{"formula": "Zn2Rh4TiGe", "sg": "P4/mmm, no. 123", "case": "-1% (001) biaxial strain", "xc": "LDA", "density of states within about 0.2 eV of the Fermi level [states/eV per atom]": 0.281}
{"formula": "Cu4ZrHf3", "sg": "P4/mmm, no. 123", "xc": "r²SCAN", "remark": "doubtful", "energy of formation [eV/atom]": -0.1}
{"formula": "Pt4Zr3As4", "sg": "I-42m, no. 121", "xc": "r²SCAN", "elastic Debye temperature [K]": 255.8}
{"formula": "ZrRu3N4", "sg": "Cmmm", "case": "at 6 GPa", "xc": "r²SCAN", "longest distance from Ru to its first shell of neighbours [Å]": 2.176, "change in volume [%]": -1.858}
{"formula": "CdMg3NaP3", "sg": "Pmm2, no. 25", "xc": "PET-OMat-S (machine-learned potential)", "energy of formation [eV/atom]": -0.5}
{"formula": "Au2AgK2FrAs2", "sg": "C2/m, no. 12", "xc": "PBEsol", "hole mass (harmonic mean over directions) [m_e]": 0.257, "shear modulus (Hill average) [GPa]": 13.07, "Young's modulus (Hill average) [GPa]": 33.54, "median energy of the optical transitions [eV]": 2.882, "Poisson's ratio (Hill average)": 0.284}
{"formula": "Al3ZnAsSe4", "sg": "P1, no. 1", "xc": "HSE06", "volume [Å³/atom]": 24}
{"formula": "Sn2GeSe3", "sg": "C2/m, no. 12", "case": "C2/m atomic arrangement", "xc": "PET-MAD-S 1.6 (machine-learned potential)", "volume [Å³/atom]": 26}
{"formula": "NbW3S3Se5", "sg": "P3m1", "case": "at 1 GPa", "xc": "rev-vdW-DF2", "density of states within about 0.4 eV of the Fermi level [states/eV per atom]": 0.248}
{"formula": "C8H5ClN4", "sg": "P-1, no. 2", "xc": "r2SCAN+D3(BJ)", "energy of formation [eV/atom]": 0.0}
{"formula": "zinc metasilicate (ZnSiO3)", "sg": "R3c, no. 161", "xc": "rigid-ion Morse (force field)", "volume [Å³/atom]": 9, "observed": "ZnSiO3 (C2/c): volume 11.05 Å³/atom (diffraction)"}
{"formula": "AlCsS2", "sg": "C2/c, no. 15", "case": "ε_[010] = -0.75%, uniaxial", "xc": "GLLB-SC", "mean electron mass [m_e]": 0.38}